First-principles data

tetragonal HfMnIr2Co2Ga2 (P-4m2) / HISS / average DOS within approximately ±0.2 eV of the Fermi level 0.236 states/eV per atom / spin polarisation near the Fermi level -8.27 % / largest single-site spin moment (m_max) 3.876 μB
orthorhombic Ba3SnF2 (Cmcm), under an applied pressure of 1 GPa / DFT-HSE06 / calculated bandgap 1.29 eV
thiourea (thiocarbamide) (Pnma) / HSE06+D3 / volume 10.8 A^3/atom [lab value: volume 11.27 Å³/atom (diffraction)]
Sc4SbTeSeS (P2/m) / rSCAN / calculated bandgap 0.00 eV
rhombohedral LaSc3O6 (R-3) / MACE-MPA-0 (machine-learned potential) / volume 14.3 A^3/atom
cubic Ta5Ti3 (Im-3m), in the Ta5W3 lattice / r2SCAN+D3(BJ)+SOC / average DOS within approximately ±0.2 eV of the Fermi level 1.587 states/eV per atom
triclinic Rb2Hg3Ti2S8 (P-1), in the Rb2Hg3Sn2S8 lattice / DFT-HSE06 / calculated bandgap 2.91 eV
cubic Mn2FeAs (F-43m) / DFT-HSE06 (remark: doubtful) / average DOS within approximately ±0.2 eV of the Fermi level 0.286 states/eV per atom / spin polarisation near the Fermi level 22.74 % / largest single-site spin moment (m_max) 3.449 μB